DFT results

## ordered Zr1.5Ti0.5N (Pm, #6), -1.2% biaxial strain in the (010) plane
GGA-PBEsol results
mean density of states in a window of roughly ±0.4 eV centred on E_F: 0.541 states/eV per atom
strain energy: 5.552 meV atom⁻¹
mean in-plane stress (negative in compression): -4.973 GPa

## wurtzite gallium arsenide, +3.6% uniaxial strain along [0001]
GGA-PBEsol results
cell volume per atom: 23.2 Å3/atom
expt.: unstrained GaAs (F-43m): volume 22.59 Å³/atom (diffraction)

## ordered MgSe0.5Te0.5 (R3m, #160)
DFT-LDA results
formation energy from the elements: -1.03 eV atom⁻¹

## Ag3CuIn4 (Pmm2, #25)
GGA-PBE results
mean density of states in a window of roughly ±0.2 eV centred on E_F: 0.376 states/eV per atom

## In2Ga2SSe3 (P3m1, #156), +2% biaxial strain in the (0001) plane
r²SCAN+D3(BJ) results
cell volume per atom: 26.8 Å3/atom

## LaYAl2O6 (R32, #155), -2.4% biaxial strain in the (0001) plane
GGA-PBE results
strain energy: 18.53 meV atom⁻¹
mean in-plane stress (negative in compression): -11.58 GPa

## InVP2Cl2 (P-6m2, #187)
PBE+D3(BJ) results
formation energy from the elements: -0.44 eV atom⁻¹

## VCo3N (Pm-3m, #221), +1.5% biaxial strain in the (001) plane, other dimensions held
GGA-PBEsol results
magnetization M: 0.96 μB per atom

## Mg2AsI (R3m), +1.5% biaxial strain in the (0001) plane
DFT-LDA results
strain energy: 3.497 meV atom⁻¹
mean in-plane stress (negative in compression): 1.192 GPa

## CaCuAlSb2 (P3m1, #156), +1.5% biaxial strain in the (0001) plane
SevenNet-0 (machine-learned potential) results
cell volume per atom: 26.6 Å3/atom

## ZnBiF6 (R-3, #148), +2.4% uniaxial strain along [0001]
GGA-PBE results
mean density of states in a window of roughly ±0.2 eV centred on E_F: 0.273 states/eV per atom
strain energy: 1.073 meV atom⁻¹
tension-positive uniaxial stress: 0.805 GPa

## Ca3Pb (Pm-3m, #221)
DFT-LDA results
mean magnitude of the group velocity on the Fermi surface: 2.530 10⁵ m/s

## TiTaRu2 (P4/mmm), +0.5% uniaxial strain along [001]
SevenNet-l3i5 (machine-learned potential) results
cell volume per atom: 15.3 Å3/atom

## CdCl2-type NiCl2 (R-3m), -2% biaxial strain in the (0001) plane
PBE+D3(BJ) results
remark: without LO-TO splitting
highest optical phonon frequency at Γ: 265 cm-1

## MoVS4, freestanding sheet
optB86b-vdW results
mean density of states in a window of roughly ±0.2 eV centred on E_F: 0.542 states/eV per atom

## PZT 50/50 (R3m, #160)
PW91 results
remark: doubtful: it includes the strain energy of another functional's geometry
formation energy from the elements: -2.43 eV atom⁻¹

## SbVF8 (C2/m)
PBE+D3(BJ) results
formation energy from the elements: -2.41 eV atom⁻¹

## ordered Hg0.5Zn0.5Se (P3m1, #156)
GGA-PBEsol results
remark: doubtful: it includes the strain energy of another functional's geometry
formation energy from the elements: -0.41 eV atom⁻¹

## CaTiCd4Sb4 (P2/m)
GGA-PBEsol results
formation energy from the elements: -0.18 eV atom⁻¹

## Sc2InAlO6 (R3, #146)
MACE-MPA-0 (machine-learned potential) results
min. optical phonon freq. at Γ (imag. as negative): 165.2 cm-1

## BiSbCr2O6 (R3, #146)
PET-OMat-S (machine-learned potential) results
cell volume per atom: 13.1 Å3/atom

## Pb2NbTiO6 (P4/mmm, #123), +3% uniaxial strain along [110], other dimensions held
MACE-MPA-0 (machine-learned potential) results
strain energy: 9.040 meV atom⁻¹
tension-positive uniaxial stress: 7.077 GPa

## MgZn5O6 (P3m1), +3% biaxial strain in the (10-10) plane, other dimensions held
PET-OMAD-S (machine-learned potential) results
strain energy: 19.15 meV atom⁻¹
mean in-plane stress (negative in compression): 8.157 GPa

## lithium manganese phosphate (Pnma, #62), +2.4% biaxial strain in the (001) plane
GGA-PBE results
remark: doubtful
average electron effective mass: 2.46 m_e

## HfZrO4 (Pmmn), -1% biaxial strain in the (001) plane
vdW-DF-cx results
average electron effective mass: 0.94 m_e

## Ge2SbInO5 (P3m1)
DFT-LDA results
mean density of states in a window of roughly ±0.2 eV centred on E_F: 0.330 states/eV per atom

## Ru11Pt (Pmm2), +1.5% uniaxial strain along [100]
GGA-PBE results
cell volume per atom: 14.0 Å3/atom

## rhombohedral BiFeO3 (R3c), +1.5% biaxial strain in the (0001) plane
PW91 results
calculated minimum direct band gap: 1.110 eV

## orthorhombic germanium monosulfide
rev-vdW-DF2 results
lattice parameter a: 10.60 Å
lattice constant b: 3.685 Å
length of lattice vector c: 4.280 Å
D_calc: 4.160 g/cm³
average distance from each atom to its closest neighbor: 2.458 Å
closest interatomic contact involving germanium: 2.458 Å
expt.: a = 10.47, b = 3.64, c = 4.3 Å (295 K, on the paper's own axes), density 4.2 g/cm³ (orthorhombic, B16 type)

## CdGeSb2Te5 (P3m1), +2% biaxial strain in the (0001) plane, other dimensions held
rev-vdW-DF2 results
strain energy: 7.190 meV atom⁻¹
mean in-plane stress (negative in compression): 1.832 GPa

## Fe5Co4Pt2Ni3 (P4mm, #99)
EAM (force field) results
min. optical phonon freq. at Γ (imag. as negative): 51.58 cm-1

## K3Mn2VO8 (P-3m1, #164)
PBE+U results
magnetization M: 0.43 μB per atom